Crystal & Symmetry & measured & Functional & Result \\
\hline
vacancy-ordered double perovskite Cs$_{2}$MoCl$_{6}$ & - & a = 10.212 Å (single crystal, 293 K, single-crystal X-ray diffraction) & PBE & lattice constant a 10.61 Å; density 3.196 g/cm³; mean distance to the nearest neighbour 2.702 Å \\
Ba2 Nb1 S6 Ti1 & P$\bar{3}$m1 & - & LDA & lattice constant a 6.669 Å; lattice constant c 5.634 Å; density 4.650 g/cm³; mean distance to the nearest neighbour 2.602 Å \\